When the triclinic Sr4Zr3TiO12 (110) surface in P-1 is calculated with DFT (r2SCAN), the γ_surf is 1.23 J m-2.
When orthorhombic SrAl2Se4 in Cccm is calculated with an estimate of Ce³⁺'s light (PBEsol ΔSCF and a learned potential's force constants, scaled to measurement), the estimated Ce³⁺ 5d→4f emission energy is 3.07 eV.
When orthorhombic ZrGeTe3 in Pnma is calculated with hybrid DFT (HSE06), the theoretical min. direct gap is 0.43 eV and the theoretical SOC-corrected band gap is 0.28 eV.
We ran DFT (r2SCAN) on trigonal CaSiN in P-3m1 and found that its atomic volume is 17.1 Å³/atom.
We ran DFT (r2SCAN) on the orthorhombic Ca3Ga3Si2 (041) surface in Cmcm and found that its vacuum work function is 2.83 eV.
We ran DFT (r2SCAN) on the hexagonal SrNi2Al9 (11-21) surface in P6/mmm (spin-restricted) and found that its γ_surf is 1.09 J m-2.
We ran DFT (r2SCAN) on the orthorhombic YCu4Si2 (010) surface in Cmmm and found that its H2 adsorption energy ΔE_ads in the molecular state from r2SCAN is -0.20 eV.
When the (100) surface of CaGeI4 in C2/m is calculated with HSE06, as a correction to r²SCAN+rVV10, the ionisation potential at the HSE06 level is 6.39 eV and the EA (HSE06, most stable surface) is 3.42 eV.
When cubic CuSn4S8 in F-43m is calculated with DFT (r2SCAN), the bulk modulus B is 58 GPa.
We ran DFT (r2SCAN) on tetragonal Mg2HgZnTe4 in I-42m and found that its crystallographic density Dx is 5.23 g/cm3, its energy relative to competing phases is 14 meV atom⁻¹ and its atomization energy per atom is 2.51 eV atom⁻¹.
We ran DFT (r2SCAN) on Rb2Al2Sb2O7 in P-3m1 and found that its bulk modulus B is 51 GPa.
When monoclinic Ca7PbNb16O32 in Cm is calculated with r²SCANh, the theoretical E_gap is 1.79 eV.
We ran DFT (r2SCAN) on the monoclinic PbCu2CdSe3S (001) surface in Cm and found that its γ_surf is 0.32 J m-2.
When Sr2YTaO6 in P21/c is calculated with DFT (r2SCAN), the theoretical min. direct gap is 4.46 eV. Experiment gives it a band gap of 4.7 eV (powder, diffuse reflectance).
We ran hybrid DFT (HSE06) on monoclinic LiVMoO6 in Cm and found that its atomic volume is 11.8 Å³/atom.
When Mg8Cd15SnS24 in P1 (gap: own, wavelength: 589, thickness: 500) is calculated with DFT (r2SCAN), the theoretical blueshift of the optical absorption onset from the electronic band gap is 0.45 eV, the theoretical Kane energy at the minimum direct band gap is 0.00 eV, the refractive index at 589 nm is 2.36 and the birefringence at 589 nm is 0.023.